Calculated properties

| Crystal | Space group | Case | experiment | Functional | Result |
|---|---|---|---|---|---|
| α-calcium tetraborate | - | - | - | PBE+D3 | volume 10 Å³/atom |
| Ba6SbB3S12 | P21/c | on the r2SCAN+rVV10 structure | - | CAM-B3LYP | calculated least direct gap 6.22 eV |
| Ba₂InSbSe₅ | Cmc2₁ | - | - | revPBE+D3 | calculated least direct gap 1.29 eV |
| trinickel tetrasulfide (Ni₃S₄) | Fd-3m | - | - | DFT (r2SCAN) | cohesive energy 4.17 eV per atom |
| delta-dinickel silicide | - | - | bulk modulus 147 GPa (orthorhombic Pbnm, x-ray diffraction) | DFT (r2SCAN) | bulk modulus 214 GPa |
| D022 VNi3 | I4/mmm | - | - | DFT (r2SCAN) | cohesive energy 4.88 eV per atom |
| Eu₃Sb₄S₉ | Pnma | - | - | r2SCAN0 | net moment 1.3 μB/atom |
| FeSi-type manganese monosilicide | - | - | - | DFT (r2SCAN) | cohesive energy 4.27 eV per atom |
| fluorite cadmium fluoride | Fm-3m | at the r2SCAN geometry | cohesive energy 229.8 kcal/mol | diffusion Monte Carlo | cohesive energy 3.39 eV per atom |
| Ni3Ti-type ZrPd₃ | - | - | volume 15.74 Å³/atom (diffraction) | DFT-PBE | volume 16 Å³/atom |
| cubic BaSnO3 | Pm-3m | - | longitudinal speed of sound 6150 m/s (cubic, single crystal, 298 K), transverse speed of sound 3.82 km/s (polycrystal, 95% dense, 295 K, ultrasonic pulse-echo), Debye temperature 497 K (single crystal, calorimetric, flux-grown, undoped) | MS2 | longitudinal speed of sound 6.21 km/s; transverse speed of sound 3.70 km/s; Debye temperature 503 K |
| cubic zirconia | - | - | zone-centre TO phonon 354 cm⁻¹ (fluorite) | SCAN | TO phonon at Γ 247 cm⁻¹ |